DFT results

1. orthorhombic Sc3CuO (space group Cmcm): PET-OMat-S (machine-learned potential) volume 16 Å³ per atom
2. hexagonal Sc3As2Bi (space group P63/mmc): DFT-PBEsol volume 22 Å³ per atom
3. C8O4Te2 (space group Pnnm), +2% biaxial strain in the (001) plane: rVV10 volume 16 Å³ per atom
4. YPd (space group Pnma): rVV10 volume 23 Å³ per atom
5. monoclinic C2I6Se (space group P21/m), P = 3 GPa: PET-OMat-S+D3(BJ) (machine-learned potential) volume 31 Å³ per atom
6. chalcopyrite AGS (space group I-42d), +0.8% biaxial strain parallel to (110): DFT-PBEsol volume 21 Å³ per atom; vs experiment: unstrained AgGaS2 (I-42d): volume 21.30 Å³/atom (diffraction)
7. monoclinic In2Al3N5 (space group C2/m), +2% biaxial strain parallel to (001): DFT-PBEsol volume 10 Å³ per atom
8. tetragonal IrNi4 (space group I4/mmm): DFT-PBEsol volume 11 Å³ per atom
9. orthorhombic Ni6Al5Ge (space group Cmmm): MACE-MPA-0 (machine-learned potential) volume 12 Å³ per atom
10. tetragonal Ce2Se2BrCl (space group P-4m2), ε_[001] = +1%, uniaxial: DFT-r2SCAN volume 26 Å³ per atom
11. tetragonal EuPtGe3 (space group I4mm): DFT-PBEsol volume 20 Å³ per atom; vs experiment: volume 20.05 Å³/atom (293 K, diffraction)
12. tetragonal AuAlGeSe4 (space group I-4): DFT-PBEsol volume 24 Å³ per atom